Simulation summary

crystal	space group	case	experiment	functional	result
simple cubic elemental bismuth	-	started as Pm-3m	Bi (rhombohedral, R-3m): density 9.8 g/cm³ (298 K)	DFT-PBE	lattice constant a 3.278 Å; ρ_calc 9.850 g cm⁻³; nearest-neighbor distance averaged over all atoms 3.278 Å; shortest Bi–X distance (X any atom) 3.278 Å
orthorhombic germanium(II) sulfide	Pnma	-1.2% biaxial strain in the (100) plane	GeS (orthorhombic layered, Pnma): a = 10.494, b = 3.642, c = 4.305 Å (single crystal, 300 K, single-crystal XRD, on the paper's own axes); unstrained GeS (orthorhombic, Pnma): density 4.24 g/cm³ (single crystal, calculated from X-ray cell)	rev-vdW-DF2	lattice constant a 10.61 Å; cell length b 3.640 Å; lattice constant c 4.227 Å; ρ_calc 4.259 g cm⁻³; nearest-neighbor distance averaged over all atoms 2.455 Å; shortest Ge–neighbor distance in the first coordination shell 2.455 Å